Simulation summary

formula & symmetry & theory & remark & result & experimental value \\
\hline
monoclinic KAsSe$_2$ & Cc & r2SCAN0 & - & computed band gap E$_g$ 3.25 eV & - \\
monoclinic hexaindium heptasulfide & P2$_1$/m & r2SCAN+rVV10 & - & binding energy per atom relative to free atoms 3.60 eV per atom & - \\
triclinic tetratitanium heptoxide & P$\bar{1}$ & PBE0 & - & lattice constant a 5.648 Å; b 6.937 Å; length of lattice vector c 7.118 Å; unit-cell parameter α 63.56 degrees; unit-cell angle β 71.07 degrees; angle between the a and b axes 75.54 degrees & a = 5.593 Å (X-ray diffraction, on the paper's own axes) \\
NaCl-type sodium iodide & - & r2SCAN0 & - & high-frequency dielectric constant ε$_∞$ 3.05 & electronic permittivity 2.98 (rocksalt, long-wavelength electronic) \\
hexagonal TaPbSe$_2$ & P$\bar{6}$m2 & PBE+D3 & - & longitudinal wave velocity v$_l$ 3.19 km/s; transverse speed of sound 1.51 km/s; Debye temperature T$_D$ 147 K & Debye temperature 145 K (single crystal, calorimetric, low-temperature heat capacity) \\
cubic BaF2 & Fm-3m & revPBE+D3 & - & maximum Gamma-point phonon wavenumber with the LO-TO correction 324 cm⁻¹; ω$_{LO}$(q → 0) 324 cm⁻¹ & zone-centre LO phonon 326 cm⁻¹ (infrared absorption) \\
orthorhombic NaScSe$_2$O$_6$ & Pnma & vdW-DF3-opt2 & - & average volume per atom 14.2 Å³ per atom & volume 14.24 Å³/atom (298 K, diffraction) \\
Sm4GaSbS9 & Aea2 & DFT (PBEsol) & 4f levels left out & computed band gap E$_g$ 2.07 eV & band gap 2.23 eV (orthorhombic) \\
C15 V$_2$Ta & - & DFT (PBEsol) & - & lattice constant a 7.051 Å & a = 7.16 Å (MgCu2 type, neutron diffraction) \\
zinc telluride & - & revPBE & - & longitudinal wave velocity v$_l$ 3.59 km/s; transverse speed of sound 2.02 km/s; Debye temperature T$_D$ 213 K & longitudinal speed of sound 3.8 km/s (298 K), Debye temperature 220 K (from elastic constants, from measured elastic constants) \\
orthorhombic palladium diselenide & - & r2SCAN-L & - & lattice constant a 5.782 Å; b 5.932 Å; length of lattice vector c 8.168 Å & a = 5.77, b = 5.91, c = 7.73 Å (orthorhombic puckered pentagonal layered, single crystal, 300 K, Pbca setting, single-crystal X-ray diffraction, on the paper's own axes) \\
cubic rubidium tetrahydroborate & F$\bar{4}$3m & revPBE+D3 & - & average volume per atom 14.0 Å³ per atom & - \\
AlB2-type chromium diboride & - & DFT (PBEsol) & - & lattice constant a 2.958 Å; length of lattice vector c 2.943 Å & a = 2.969 Å (hexagonal) \\
lacunar spinel Nb$_4$GaS$_8$ & - & vdW-DF3-opt2 & - & average volume per atom 19.1 Å³ per atom & volume 19.15 Å³/atom (50 K, diffraction) \\
gamma-CsPbI3 & Pnma & vdW-DF-cx & - & E$_f$ -1.02 eV per atom & formation enthalpy -538.9 kJ/mol (solution calorimetry in DMSO) \\
orthorhombic perovskite samarium scandate & - & vdW-DF2 & - & bulk elastic modulus 153 GPa & - \\